Crystal	Space group	System	Theory	Remark	Result	expt.
Ta2O5	Pmmn	-	DFT (PBEsol)	-	volume 14 Å³ per atom	Ta2O5 (Pmmm): volume 12.73 Å³/atom (diffraction)
In<sub>2</sub>AlP<sub>3</sub> (11-20) surface	P3m1, No. 156	8.2 Å thin film	PET-OMat-S (machine-learned potential)	-	surface energy 0.6 J/m²	-
ordered Ga<sub>0.5</sub>Al<sub>0.5</sub>N (11-20) surface	P3m1, No. 156	9.4 Å thin film	GLLB-SC	-	calculated smallest direct gap 4.408 eV	-
RuNi<sub>2</sub>Si<sub>6</sub>	Immm, No. 71	-	r2SCAN meta-GGA	-	density of states within about 0.2 eV of the Fermi level 0.208 states/eV per atom	-
Mo<sub>2</sub>As<sub>2</sub>O	R-3m, No. 166	-	DFT (PBE)	doubtful: it includes the strain energy of another functional's geometry	formation energy -0.1 eV per atom	-
Ca3Hg2	P4/mbm	(100) surface, 8.4 Å film	DFT (PBE)	-	calculated band gap 0.0 eV	-
Ta3NbC2	P2/m	B substituting for C (site 2 of 4), 25% B	DFT (PBEsol)	-	density of states within about 0.4 eV of the Fermi level 0.470 states/eV per atom	-
HfZr<sub>2</sub>TiO<sub>8</sub>	I-4, No. 82	Sb replacing Ti (Sb<sub>Ti</sub>), site fraction 1/4	DFT (PBE)	-	net spin moment of the cell 1 μB; largest spin moment on one atom 0.478 μB	-
ordered Ta<sub>0.5</sub>Nb<sub>0.5</sub>Al<sub>3</sub>	C2/m, No. 12	-	r2SCAN meta-GGA	-	formation energy -0.4 eV per atom	-
AlGaPAs	Cm, No. 8	-	DFT (PBEsol)	-	volume 21 Å³ per atom	-
K	Im-3m	(001) surface, 7.8 Å film	WC	doubtful: it includes the strain energy of another functional's geometry	surface energy 0.1 J/m²	K (bcc, Im-3m): mean surface energy 0.149 J/m²
Cs<sub>2</sub>LiInCl<sub>6</sub>	R-3m, No. 166	-	SevenNet-0 (machine-learned potential)	-	volume 30 Å³ per atom	volume 28.02 Å³/atom (diffraction)
W2S2SeTe	P3m1	neutral S interstitial, 24-atom cell	r²SCAN+rVV10	doubtful: the cells may differ in a second way, such as a distortion that only some of them made, so their differences needn't come from the stated change	calculated gap between filled and empty levels 0.000 eV	-
ordered MgI<sub>1.25</sub>Br<sub>0.75</sub>	Cm, No. 8	-	HSE06@PBE	-	calculated band gap 4.6 eV	-
GaAl<sub>6</sub>P<sub>7</sub>	Cm, No. 8	neutral P-site vacancy (V<sub>P</sub>) (site 6 of 7), 42-atom cell, μ<sub>i</sub> = μ<sub>i</sub>(pure element)	DFT-LDA	doubtful: it includes the strain energy of another functional's geometry	formation energy 4.2 eV	-
Hf<sub>2</sub>Au (001) surface	I4/mmm, No. 139	5.8 Å thin film	SevenNet-l3i5 (machine-learned potential)	-	surface energy 1.9 J/m²	-
Ga5P3As2	I-4m2	(100) surface, 4.0 Å film	PBE+D4	doubtful: it includes the strain energy of another functional's geometry	surface energy 0.8 J/m²	-
HfZrO4	Pmmn	(010) surface, 7.1 Å film	PBE0@PBE	-	calculated band gap 6.1 eV	-
ZnCuF<sub>4</sub>	I4/mcm, No. 140	-	DFT (PBE)	doubtful	hole mass (harmonic mean over directions) 5.874 m_e	-
ScNbInC	P-6m2	neutral C vacancy, 32-atom cell	DFT (PBEsol)	-	mean outward shift of the defect site's first shell of neighbours 0.052 Å; largest shift of a host atom 0.063 Å	-
boron nitride	Fmm2, No. 42	-	DFT (PBE)	-	calculated band gap 3.5 eV	BN (hexagonal, P63/mmc): band gap 6.4 eV (approximate)
ordered Sn<sub>0.5</sub>Ge<sub>0.25</sub>Si<sub>0.25</sub>	-	(010) thin film, approximately 8 Å thick, indexed in the ordered unit cell, with C on the outermost Ge sites	DFT (PBEsol)	-	work function 4.2 eV	-
V<sub>2</sub>CO<sub>2</sub>	I-4m2, No. 119	atomically thin sheet, 1L nanosheet	DFT-LDA	-	work function 5.8 eV	-
AlB3N4	Amm2	-	DFT (PBEsol)	-	volume 7 Å³ per atom	-